Simulation summary

When Li3B7O12 (space group P-1) is calculated with r2SCAN, the cell volume per atom is 9.4 Å3/atom. Experiment gives Li3B7O12 (P-1) a volume of 9.35 Å³/atom (diffraction).

When Na2Pb3Te4 (space group C2/m, #12) is calculated with r2SCAN+rVV10, the heat of formation is -0.61 eV/atom.

We ran r2SCAN on Sc2VPd9 (space group P4/mmm) (remark: metallic, and in good metals electrons carry most of the heat) and found that its K/μ is 2.26, its speed of sound (longitudinal) is 5.17 km s⁻¹, its shear sound velocity is 2.73 km s⁻¹, its Debye velocity is 3.05 km s⁻¹, its Debye temperature T_D is 366 K and its κ_ph,min is 0.96 W m⁻¹ K⁻¹.

When Rb2FeNpO6 (space group Fm-3m) is calculated with r2SCAN+U, the calculated smallest direct band-gap energy E_g,dir is 1.13 eV and the calculated band gap with SOC is 0.87 eV.